Calculated properties

compound	space group	case	functional	remark	result	expt.
ScU3Cu8Si8	I4mm	+4.5% biaxial strain in the (001) plane	HSE12s	-	magnetic moment 0.31 μB/atom	-
Mn6S4SeTe	No. 8	+1.5% [001] uniaxial strain, lateral dimensions fixed	HSE06 hybrid DFT	not the ground state	magnetic moment 2.50 μB/atom	-
UAgSb2 (uranium silver antimonide)	No. 129	-	DFT (PBEsol)	-	density 10.61 g/cm³; mean distance to the nearest neighbour 2.976 Å; lattice constant a 4.295 Å; lattice constant c 9.999 Å; mean distance from the Ag site to its 4 nearest neighbours 2.873 Å	-
B2 NiTi	Pm-3m	at 4 GPa	r²SCAN-L	-	density of states within about 0.2 eV of the Fermi level 1.351 states/eV per atom; mean Fermi velocity 3.430 10⁵ m/s	-
Lu2AsBi	P4/nmm	-	MACE-MPA-0 (machine-learned potential)	without LO-TO splitting	highest zone-center phonon 219 cm-1	-
C3H6N8	No. 2	at 2 GPa	DSH	-	calculated smallest direct gap 6.834 eV	-
Pd2PtHg2O8 (palladium platinum mercury oxide)	No. 12	-	r2SCAN meta-GGA	-	hole mass (harmonic mean over directions) 2.988 m_e; median energy of the optical transitions 3.678 eV	-
Sc2Co2Al	Immm	-	DFT-LDA	-	volume 14.8 Å³/atom	-
HfTi2Se6 (hafnium titanium selenide)	No. 12	-	MACE-MPA-0 (machine-learned potential)	-	volume 24.3 Å³/atom	-
Cr-Pd-Ni compound CrPdNi6	No. 123	-	r2SCAN meta-GGA	-	magnetic moment 0.35 μB/atom	-
fluorite-type AmO2	-	-	r2SCAN meta-GGA	-	magnetic moment 1.67 μB/atom	-
In2O3 (indium oxide)	No. 36	(001) biaxial strain, ε = +1.5%	HSE06 hybrid DFT	-	longest distance from O to its first shell of neighbours 2.103 Å; strain normal to the (001) plane -1.135 %	-
CoBaSeSO8	No. 8	moments aligned ↑↑↓	HSE06 hybrid DFT	-	largest spin moment on one atom 2.740 μB	-
Ga2SSeTe	No. 6	-	MVS	doubtful	hole mass (harmonic mean over directions) 0.509 m_e	-
Pb2Zr3O8	C2/m	-	r2SCAN meta-GGA	-	formation energy -2.94 eV/atom	-
Cu3Al3SeS5	No. 157	-	PET-OMat-S (machine-learned potential)	without LO-TO splitting	highest zone-center phonon 429 cm-1	-
Ti4TaC5 (titanium tantalum carbide)	No. 87	at 5 GPa	r2SCAN meta-GGA	-	change in volume -1.719 %	-
Mg2Al2FeS6 (magnesium aluminum iron sulfide)	No. 12	-	SCAN	doubtful: it includes the strain energy of another functional's geometry	formation energy -1.22 eV/atom	-
VSiCSn	No. 25	-	PET-OMat-S (machine-learned potential)	-	lowest optical phonon at the zone centre (negative if imaginary) -103.5 cm⁻¹	-
Nb-V-Mo compound Nb2V3Mo	No. 166	-	DFT (PBEsol)	without LO-TO splitting	highest zone-center phonon 394 cm-1	-
K3AuS2	R32	-	SG4	-	volume 39.5 Å³/atom	-
Pt7Ag	Fm-3m	-	HSE06 hybrid DFT	-	bulk modulus 250 GPa	-
β-Cr2N	P-31m	-2.4% uniaxial strain along [0001], other dimensions held	r2SCAN meta-GGA	-	mean distance to the nearest neighbour 1.900 Å; shortest distance from Cr to its first shell of neighbours 1.894 Å; longest distance from Cr to its first shell of neighbours 1.922 Å	-
AlInAsSb	No. 26	-	HSE06 hybrid DFT	-	calculated smallest direct gap 0.902 eV	-
TaVIr2	I4mm	-	SevenNet-l3i5 (machine-learned potential)	-	shear modulus (Hill average) 68.85 GPa; Young's modulus (Hill average) 190.3 GPa; highest zone-centre vibration of the computed cell 215.1 cm⁻¹; energy relative to the P4/mmm order with 0% unlike pairs -25.66 meV/atom; Poisson's ratio (Hill average) 0.382; longitudinal speed of sound in a polycrystal 4.607 km/s	-
Sc-Cu-Hg compound Sc3Cu2Hg	No. 123	-	SG4	-	density of states within about 0.2 eV of the Fermi level 0.727 states/eV per atom; shear modulus (Hill average) 43.80 GPa; Young's modulus (Hill average) 113.7 GPa; elastic constant C11 132.1 GPa; elastic constant C12 71.86 GPa; elastic constant C13 75.13 GPa	-
Cr-Pd-Ag compound CrPd9Ag2	No. 123	nonmagnetic calculation	vdW-DF-cx	-	density of states within about 0.4 eV of the Fermi level 1.297 states/eV per atom	-
YTiF6 (yttrium titanium fluoride)	No. 225	(110) in-plane biaxial strain of +1%, no out-of-plane cell relaxation	DFT (PBEsol)	-	density of states within about 0.2 eV of the Fermi level 0.891 states/eV per atom; spin polarisation near the Fermi level 100 %; largest spin moment on one atom 0.692 μB; energy relative to the unstrained cell 2.246 meV/atom; mean in-plane stress, positive in tension 1.935 GPa	-
Sc-Ir-Co-Ga compound Sc2IrCoGa4	No. 38	-	AM05	-	density of states within about 0.2 eV of the Fermi level 0.690 states/eV per atom	-
C22F14	No. 14	(010) biaxial strain, ε = -2%	HSE12	-	calculated smallest direct gap 1.377 eV; hole mass (harmonic mean over directions) 3.130 m_e	C22F14 (P21/c): band gap = 2.5 eV (film, 10 nm)
GaIn4B2P7	No. 44	(010) biaxial strain, ε = +2%	r2SCAN meta-GGA	-	onset of strong absorption (10 per μm) 2.272 eV; reflectance at 589 nm 34.99 %; refractive index at 589 nm 3.865; extinction coefficient at 589 nm 0.335; refractive index at 193 nm 1.485; extinction coefficient at 193 nm 2.679	-
Ni4AgSe8 (nickel silver selenide)	No. 216	-	DFT (PBEsol)	-	density of states within about 0.4 eV of the Fermi level 0.587 states/eV per atom	-